Calculated properties

Calculations on body-centered cubic molybdenum (biaxial ε∥ = -1.6%, (001) plane) with PW91 yield an average DOS within approximately ±0.2 eV of the Fermi level of 0.647 states/eV per atom, a Fermi velocity averaged over the Fermi surface of 7.855 10⁵ m/s, an intraband plasma frequency ωp (isotropic average) of 8.805 eV, a bare in-plane plasma frequency ωp,ab of 8.815 eV, a bare c-axis plasma frequency ωp,c of 8.784 eV and a (ρλ)_avg over directions of 5.818 10⁻¹⁶ Ω m². As measured, Mo (Im-3m) has a product of resistivity and mean free path of 6.2 10⁻¹⁶ Ω m² (film, 295 K, by Fuchs' model, Fuchs-Sondheimer fit of resistivity against thickness). As measured, unstrained Mo (Im-3m) has a plasma energy of 7.5 eV, a plasma energy of 7.2 eV (295 K, Drude fit) and a plasma energy of 5.78 eV (from infrared Drude fit, optical).
With DFT-r2SCAN, we obtain for tantalum nitride (P-62m) a (ρλ)_c of 39.12 10⁻¹⁶ Ω m².
Calculations on Ga2AlAs3 (P3m1) with DFT-PBEsol yield an incompressibility of 71 GPa.
Calculations on zincblende gallium arsenide (F-43m) (uniaxially strained by -1.5% along [110], zero transverse strain) with Tersoff (force field) yield an E_strained − E_unstrained of 2.048 meV atom⁻¹ and a stress along the uniaxial loading direction (positive for tension) of -1.968 GPa.
With DFT-r2SCAN, we obtain for sphalerite-type cadmium telluride (biaxial ε∥ = -2.4%, (001) plane) a volume per atom of 34.4 Å3/atom. Experimentally, unstrained CdTe (F-43m) has a volume of 34.01 Å³/atom (diffraction).
Calculations on AlScN2 (R-3m) (biaxial ε∥ = -1.6%, (0001) plane) with PET-OMAD-S+D3(BJ) (machine-learned potential) yield an E_strained − E_unstrained of 8.761 meV atom⁻¹ and an avg. in-plane stress (+ = tension) of -9.499 GPa.
Calculations on A-type scandium oxide with DFT-PBEsol yield a crystallographic density Dx of 4.215 g cm⁻³, a mean nearest-neighbor separation of 2.097 Å, an a-axis lattice constant of 3.362 Å, a lattice constant c of 5.550 Å and an average Sc-site bond length (7 nearest neighbors) of 2.205 Å. As measured, Sc2O3 (cubic, Ia-3) has a density of 3.86 g/cm³ (293 K).
Calculations on cubic zinc sulfide (at 5 GPa) with PET-OMAD-S (machine-learned potential) yield a longitudinal wave velocity of the polycrystalline aggregate of 5.624 km s⁻¹, a polycrystalline transverse sound velocity of 2.689 km s⁻¹ and an elastic Debye temperature θD of 342.7 K. In the lab, ZnS (sphalerite, F-43m) at ambient pressure shows a longitudinal speed of sound of 5.38 km/s (isotropic polycrystal average), a transverse speed of sound of 2.56 km/s (mean value for mineral) and a Debye temperature of 352 K (77 K).
Calculations on 2H-silicon carbide (biaxial ε∥ = +2%, (0001) plane) with PBE0@PBE yield a calculated Eg (direct) of 5.443 eV. In the lab, unstrained SiC (3C, F-43m) shows a smallest direct gap of 6.0 eV (298 K).
With PBE0, we obtain for CuLi2Sb (F-43m) (uniaxial [111] strain of -2%) a calculated Eg of 1.37 eV.
With DFT-PBE, we obtain for GaInN2 (P-4m2) (biaxial ε∥ = -2%, (110) plane) a volume per atom of 13.6 Å3/atom.
With DFT-PBEsol, we obtain for Li2TlSb (Fm-3m) a min. optical phonon freq. at Γ (imag. as negative) of 51.08 cm⁻¹.
With PET-OMAD-S (machine-learned potential), we obtain for GaBaGeH (P3m1) a second-order elastic constant C44 of 36.31 GPa, a ν (Hill average) of 0.226, a longitudinal wave velocity of the polycrystalline aggregate of 3.902 km s⁻¹, a polycrystalline transverse sound velocity of 2.323 km s⁻¹ and an elastic Debye temperature θD of 279.3 K.
With vdW-DF-cx, we obtain for Sc3PbS4 (Pm-3m) (remark: doubtful: it includes the strain energy of another functional's geometry) a ScS–PbS mixing energy (Fm-3m endmembers as reference) of 244.2 meV atom⁻¹.
Calculations on NiAs-type palladium monotelluride (at 3 GPa) with DFT-PBE (remark: without LO-TO splitting) yield a highest Γ-point phonon frequency of 180 cm⁻¹.
With MACE-MPA-0 (machine-learned potential), we obtain for Co2RhTa (P4/mmm) an arithmetic mean of the Voigt and Reuss shear moduli of 132.9 GPa, a Young's modulus (Voigt–Reuss–Hill average) of 341.8 GPa, a second-order elastic constant C11 of 410.6 GPa, a second-order elastic constant C12 of 216.2 GPa, a second-order elastic constant C13 of 193.8 GPa and a second-order elastic constant C33 of 373.9 GPa.
Calculations on Al3W2 (I4/mmm) with DFT-PBEsol yield a crystallographic density Dx of 9.783 g cm⁻³, a mean nearest-neighbor separation of 2.647 Å, an a-axis lattice constant of 3.324 Å, a lattice constant c of 13.78 Å and an average W-site bond length (14 nearest neighbors) of 2.891 Å.
Calculations on antifluorite lithium selenide (biaxial ε∥ = +1.5%, (001) plane) with GLLB-SC yield a calculated Eg of 5.16 eV.
With DFT-PBEsol, we obtain for hexagonal close-packed yttrium a resistivity–mean free path product in the basal plane of 13.97 10⁻¹⁶ Ω m² and a (ρλ)_c of 6.181 10⁻¹⁶ Ω m².
Calculations on Pd (Fm-3m) (+1.5% biaxial strain in the (001) plane) with DFT-PBEsol yield a phonon resistivity ρph perpendicular to c at T = 300 K of 8.300 μΩ cm, a phonon-limited electrical resistivity ρc at 300 K of 8.745 μΩ cm, an electron-phonon coupling constant λ of 0.358 and an electron mean free path λ (300 K) of 7.291 nm. As measured, unstrained Pd (Fm-3m) has a resistivity of 11 μΩ cm (bulk) and a resistivity of 11 μΩ cm (293 K).
With DFT-r2SCAN, we obtain for rocksalt tin arsenide (Fm-3m) (uniaxial [001] strain of +1%) an average DOS within approximately ±0.2 eV of the Fermi level of 0.307 states/eV per atom, a Fermi velocity averaged over the Fermi surface of 15.14 10⁵ m/s, an intraband plasma frequency ωp (isotropic average) of 8.768 eV, a bare in-plane plasma frequency ωp,ab of 8.810 eV, a bare c-axis plasma frequency ωp,c of 8.684 eV and a (ρλ)_avg over directions of 9.627 10⁻¹⁶ Ω m².
With PBEsol on HSE06 bands+SOC, we obtain for B3 aluminum antimonide (shear strain of +3.6% between the [001] and [110] directions) a one-third of the trace of the electron mobility tensor at 300 K of 236.6 cm²/(V s) and a μh (300 K, directional average) of 1012 cm²/(V s). Experimentally, unstrained AlSb (F-43m) has an electron mobility of 200 cm²/(V s) (295 K, Hall mobility). Experimentally, unstrained AlSb (zincblende, F-43m) has a hole mobility of 400 cm²/(V s) (300 K).
With MACE-MPA-0 (machine-learned potential), we obtain for hawleyite (cadmium sulfide) (biaxial ε∥ = +1.5%, (110) plane) a volume per atom of 26.7 Å3/atom. When unstrained CdS (F-43m) is measured, the volume is 24.81 Å³/atom (diffraction).
Calculations on Zn5Sr (P6/mmm) (lattice fixed to that of LaZn5) with DFT-PBEsol yield a ρ(300 K) of 13.5 μΩ cm.
Calculations on B2 AuMg (Pm-3m) with DFT-PBEsol yield a volume per atom of 17.3 Å3/atom. In experiments on it, the volume is 17.48 Å³/atom (diffraction).
Calculations on TaTiMo2 (Fm-3m) with DFT-PBEsol yield a volume per atom of 15.8 Å3/atom.
Calculations on ZnCdS2 (P-4m2) with SCAN (remark: doubtful: it includes the strain energy of another functional's geometry) yield an E_f of -0.87 eV atom⁻¹.
Calculations on A7 antimony (at 2 GPa) with DFT-r2SCAN (remark: doubtful) yield an average DOS within approximately ±0.2 eV of the Fermi level of 0.122 states/eV per atom.
With DFT-PBEsol, we obtain for Al2Ti3HfC2 (P3m1) an incompressibility of 143 GPa.
With HSE06@PBE, we obtain for LiKF2 (P4/mmm) a calculated Eg of 7.82 eV.
Calculations on NiMoWNb (F-43m) with DFT (LDA) yield a min. optical phonon freq. at Γ (imag. as negative) of 127.0 cm⁻¹.
Calculations on Al3NiCoRu (P4mm) with SevenNet-0 (machine-learned potential) yield a second-order elastic constant C44 of 80.74 GPa, a ν (Hill average) of 0.368, a longitudinal wave velocity of the polycrystalline aggregate of 6.483 km s⁻¹, a polycrystalline transverse sound velocity of 2.966 km s⁻¹ and an elastic Debye temperature θD of 429.2 K.